Computed values

Calculations on ordered Mg₀.₂₅Hg₀.₇₅Se (#215) with r2SCAN yield an atomic volume of 28.8 Å³ per atom. With HSE06, we obtain for Ti₃Ru₂Ga (#123) an atomic volume of 14.6 Å³ per atom. With LDA, we obtain for ordered Cd₀.₇₅Zn₀.₂₅O (#65) an atomic volume of 11.9 Å³ per atom. With AM05, we obtain for V4GaGe (P4/mmm) (-1% biaxial strain in the (001) plane) an atomic volume of 13.2 Å³ per atom. With PET-OMat-S (machine-learned potential), we obtain for W₆GeSi₂ (#189) an atomic volume of 15.1 Å³ per atom. With r2SCAN, we obtain for CsRbLi₄Br₆ (#12) an atomic volume of 28.5 Å³ per atom. Calculations on Heusler TiNi₂Ga with N12 yield an atomic volume of 12.3 Å³ per atom. Measurements on it find a volume of 12.71 Å³/atom (diffraction). Calculations on Mg2Zn2CdS2Te3 (Cm) with r2SCAN yield an atomic volume of 27.6 Å³ per atom. With HSE06, we obtain for Ni₅Cu (#123) an atomic volume of 11.1 Å³ per atom. With PBEsol, we obtain for TiTa₂C₂ (#71) an atomic volume of 12.5 Å³ per atom. Calculations on Pb2InNbO6 (Fm-3m) with PBEsol yield an atomic volume of 13.7 Å³ per atom. Calculations on ZnHg₂Te₃ (#119) with Stillinger-Weber (force field) yield an atomic volume of 31.8 Å³ per atom. Calculations on ordered Ga₀.₅Al₀.₅P₀.₇₅Sb₀.₂₅ (#5) with PET-OMat-S (machine-learned potential) yield an atomic volume of 22.9 Å³ per atom. With HSE06, we obtain for Sr₂MgIn₃ (#8) an atomic volume of 30.3 Å³ per atom. Calculations on Mg₅CdO₆ (#187) with PBEsol yield an atomic volume of 12.0 Å³ per atom. Calculations on Cs6B2SO5 (Pm) with PBEsol yield an atomic volume of 32.3 Å³ per atom. With SOGGA, we obtain for In₃Zn₂Sn (#123) an atomic volume of 21.6 Å³ per atom. With LDA, we obtain for Zr₂PdNiZn₂In₂ (#115) an atomic volume of 16.3 Å³ per atom. Calculations on RuCu₃Al₄ (#123) with HSE06 yield an atomic volume of 13.3 Å³ per atom. Calculations on Sc₃SeS₂ (#71) with HISS+SOC yield an atomic volume of 18.3 Å³ per atom. With SCAN, we obtain for SrMgO2 (P4/nmm) an atomic volume of 13.6 Å³ per atom. With r2SCAN, we obtain for Ta₂MnRu (#225) an atomic volume of 14.9 Å³ per atom. With LDA, we obtain for VPd2Ag (P4/mmm) an atomic volume of 14.2 Å³ per atom. Calculations on sodium yttrium oxide (#194) with BEEF-vdW yield an atomic volume of 14.4 Å³ per atom. As measured, NaYO2 (C2/c) has a volume of 13.62 Å³/atom (diffraction). Calculations on LaCuSb (#109) with PBEsol yield an atomic volume of 23.9 Å³ per atom. Calculations on MgZn3Te4 (P-43m) with vdW-DF3-opt2 yield an atomic volume of 29.8 Å³ per atom. With LDA, we obtain for BaAgS₂ (#123) an atomic volume of 24.3 Å³ per atom. Calculations on Ni7Au (Fm-3m) with optB88-vdW yield an atomic volume of 11.8 Å³ per atom. Calculations on caesium telluride (#225) with MS0 yield an atomic volume of 60.6 Å³ per atom. Calculations on Cu₂HgPbS₄ (#121) with mBEEF yield an atomic volume of 22.4 Å³ per atom. Calculations on CsKPbF6 (P3m1) (-2% biaxial strain in the (0001) plane) with OFR2 yield an atomic volume of 17.3 Å³ per atom. Calculations on AuSb (#63) with BEEF-vdW yield an atomic volume of 26.4 Å³ per atom.